First-principles data

[HSE06+SOC] BeZn3Se4 in #121, hole transport: Seebeck coefficient at 600 K (doping 1e+18 per cm³) = 600 μV/K, Seebeck coefficient at 600 K (doping 1e+19 per cm³) = 403 μV/K, Seebeck coefficient at 600 K (doping 1e+20 per cm³) = 217 μV/K, Seebeck coefficient at 600 K (doping 1e+21 per cm³) = 86 μV/K
[r2SCAN] epsilon-Bi2O3 in #56: highest mode slope = 0.6 cm-1/GPa, highest mode Gruneisen parameter = 0.02, least Gruneisen parameter of modes from 50 cm-1 = -0.22, bulk modulus = 22 GPa; vs measured: Bi2O3 (alpha, monoclinic, P21/c): bulk modulus 85.4 GPa (powder, 300 K, high-pressure synchrotron XRD)